Cu2P (space group P4/nmm) | r2SCAN meta-GGA | volume 12.8 Å3/atom
Al5Mo (space group P6_322), Pt_{Al} defect (site 1 of 3), sublattice concentration 1/30 | DFT (PBEsol) | unit-cell parameter a 4.909 Å | lattice constant c 8.713 Å | average distance from the impurity site to the 12 nearest atoms 2.780 Å | relative change in mean atomic volume -0.009 %
KP3Zn4 (space group R-3m), S_{P} defect (6-fold site), sublattice concentration 1/12 | DFT (PBEsol) | ΔE_sub -0.22 eV
CoFe4Ni2Pd (space group I4mm), (100) surface, d_slab = 9.0 Å | DFT-LDA | net magnetic moment μ 1.77 μB/atom
YRh2Zn2 (space group P4/mbm), (100) surface, 7.2 Å film | r2SCAN meta-GGA | surface energy σ 1.77 J/m2
Co3In2Ni3 (space group Amm2) | r2SCAN meta-GGA | unit-cell parameter a 4.202 Å | length of lattice vector b 5.318 Å | lattice constant c 9.318 Å
Br6Ga2Pb (space group R3), Ge_{Ga} defect (site 1 of 2), sublattice concentration 1/8 | rSCAN | calculated largest gap near EF 1.510 eV | calculated energy separation between the highest filled and lowest empty states 0.825 eV
trimanganese silicide (Mn3Si) (space group Fm-3m), Li_{Si} defect, sublattice concentration 1/8 | r2SCAN meta-GGA (remark: doubtful: the cells may be in different spin or electronic states, so their differences needn't come from the stated change) | average DOS within approximately ±0.4 eV of the Fermi level 0.637 states/eV per atom | spin polarisation of the electronic states near the Fermi level 34.79 % | total spin moment ms of the cell 53.72 μB | largest single-site spin moment (m_max) 3.235 μB
Co4NbSc (space group F-43m), Zn_{Co} defect, sublattice concentration 1/16 | r2SCAN+rVV10 | average DOS within approximately ±0.4 eV of the Fermi level 1.188 states/eV per atom
NbSi2Zr2 (space group P4/mbm) | SevenNet-l3i5 (machine-learned potential) | volume 17.9 Å3/atom
Ge3RuSr (space group I4mm), Os_{Ru} defect, sublattice concentration 1/5 | HSE06 hybrid DFT | average DOS within approximately ±0.4 eV of the Fermi level 0.449 states/eV per atom
FNdS (space group P4/nmm) | DFT-LDA | net magnetic moment μ 1.00 μB/atom
MgNi3 (space group P6_3/mmc), (0001) surface, d_slab = 4.1 Å | DFT-LDA | surface energy σ 1.84 J/m2
Ta2RuN3 (space group P-62m), (10-10) surface, 8.9 Å film | r2SCAN+SOC | surface energy σ 3.20 J/m2
CaScTiPt2 (space group I-4m2), (100) surface, 13.1 Å film | HISS | average DOS within approximately ±0.2 eV of the Fermi level 0.555 states/eV per atom
CaPuO4 (space group R-3m), neutral O vacancy (10-fold site), 24-atom cell | OFR2 (remark: doubtful) | average DOS within approximately ±0.4 eV of the Fermi level 0.458 states/eV per atom | spin polarisation of the electronic states near the Fermi level 99.99 %
Cu2HfSe3 (space group P2_1/m) | r2SCAN+D3(BJ)-ATM | electron effective mass 0.50 m0
TaW (space group P4/nmm), Pb_{Ta} defect, sublattice concentration 1/16 | TM | average DOS within approximately ±0.4 eV of the Fermi level 0.709 states/eV per atom
Li4Tl2ICl5 (space group I-42m) | MACE-MPA-0 (machine-learned potential) | volume 26.5 Å3/atom
CoNi4 (space group I4/m) | MEAM (force field) | lowest ω_opt(Γ) (< 0 if imaginary) 212.0 cm^-1
caesium zirconate (Cs2ZrO3) (space group Cmcm), Va_{Cs}^0 defect, supercell of 36 atoms | DFT (PBEsol) | mean outward relaxation of the nearest neighbours around the defect 0.065 Å | maximum host-atom displacement 0.504 Å
Ca2Nb3O8 (space group C2/m), Sb substituting for Nb (site 2 of 2), 1 in 6 | PBEsol+DMFT | maximum dynamically screened moment of a d shell in the paramagnetic state 0.335 μB | largest instantaneous d-electron local moment 1.494 μB
ferric titanate (Fe2TiO5) (space group C2/c), Zr_{Ti} defect, sublattice concentration 1/4 | TM | total spin moment ms of the cell 0.002 μB | largest single-site spin moment (m_max) 3.782 μB
Al5LaRh (space group P4/mmm) | r2SCAN meta-GGA | unit-cell parameter a 4.360 Å | lattice constant c 7.112 Å
Co4Ni4Ti (space group I4/mmm) | PBEsol+DMFT | calculated Eg 0.00 eV
Ni3RuSi4Ti4 (space group Pm), Va_{Si}^0 defect (site 4 of 4), supercell of 24 atoms | WC | average DOS within approximately ±0.4 eV of the Fermi level 0.791 states/eV per atom
AgLa2Ni4Sb3 (space group P-4m2) | r2SCAN-L | calculated Eg 0.00 eV
Cd3HgS2Se2 (space group R3m), In substituting for Hg, 1 in 4 | r2SCAN+D4 | calculated largest gap near EF 0.544 eV | calculated energy separation between the highest filled and lowest empty states 0.000 eV
cesium hexachloroselenate (Cs2SeCl6) (space group Fm-3m) | r2SCAN meta-GGA | volume 31.2 Å3/atom [experiment: volume 30.00 Å³/atom (diffraction)]
CeMg (space group Pm-3m), Mg_{Ce}^0 defect, supercell of 32 atoms | DFT (PBEsol) (remark: doubtful) | mean outward relaxation of the nearest neighbours around the defect -0.077 Å | maximum host-atom displacement 0.077 Å
Ge2Nb3 (space group P4/mbm), (100) surface, d_slab = 10.2 Å | r2SCAN meta-GGA | surface energy σ 2.22 J/m2
AlPd4 (space group P2_13), (001) surface, d_slab = 6.6 Å | DFT (PBEsol) | WF 4.79 eV